crystal	symmetry	system	theory	remark	atomic volume [Å3/atom]	experiment
Fr₂MoCuI₆	Fm3̄m, cubic	-	DFT (r2SCAN)	not the ground state	38.4	-
Nd₂AuZnSi₂	P6̄m2, hexagonal	at 4 gigapascals	DFT (PBEsol)	-	20.1	-
β-yttrium disilicate	C2/m, monoclinic	-	rev-vdW-DF2	-	13.1	volume 12.91 Å³/atom (100 K, diffraction)
RuPt	Pm3̄m, cubic	-	rSCAN	-	14.8	-
SiSn	Imm2	-	DFT (PBEsol)	-	28.3	-
CN	Pnnm, orthorhombic	-	DFT (r2SCAN)	-	6.2	-
TiNbRh₄Al₂	Pmm2, orthorhombic	-	DFT (PBEsol)	-	14.4	-
Fe₃Ni₃Sb₂As	P6̄, hexagonal	-	r2SCAN+rVV10	not the ground state	14.6	-
SrMg₂Lu	P4/mmm, tetragonal	-	DFT (LDA)	-	28.1	-
SrAuZn2Ga	Imm2	-	PET-MAD-S 1.6 (machine-learned potential)	-	20.8	-
2H-barium nickelate	P6₃/mmc, hexagonal	-	PET-OMAD-S (machine-learned potential)	-	13.0	volume 13.20 Å³/atom (diffraction)
HfTi₂N₂	C2/m, monoclinic	-	r2SCAN+SOC	-	12.3	-
Mg₅ZnO₆	P6̄m2, hexagonal	-	SevenNet-0 (machine-learned potential)	-	11.4	-
TiTa₂W₅	I4/mmm, tetragonal	-	DFT (r2SCAN)	-	16.3	-
DyWO₄	Cmmm, orthorhombic	-	DFT (PBEsol)	-	12.9	-
RhSn₂	I4/mcm, tetragonal	-	optB88-vdW	-	21.4	volume 19.25 Å³/atom (diffraction)
TiHfSi2	Pmc21	-	DFT (PBEsol)	-	15.7	-
MgScTi₂N	P4/mmm, tetragonal	-	r2SCAN+SOC	-	15.7	-
15R-silicon carbide	-	+1.6% uniaxial deformation along [112̄0]	SevenNet-l3i5 (machine-learned potential)	-	10.6	unstrained SiC (P3m1): volume 10.34 Å³/atom (diffraction)
CaZrIr₂	P4/mmm, tetragonal	-	optB86b-vdW	-	18.7	-
YAu5	P-62m	-	hybrid DFT (HSE06)	-	19.1	-
Ta₃HfV₂C₆	P4mm, tetragonal	-	DFT (PBEsol)	-	10.5	-
AgNi₂Au₂Sn	Imm2, orthorhombic	-	DFT (PBEsol)	-	16.1	-
ZnNbF₆	P312, trigonal	at 15 gigapascals	DFT (PBEsol)	-	10.7	-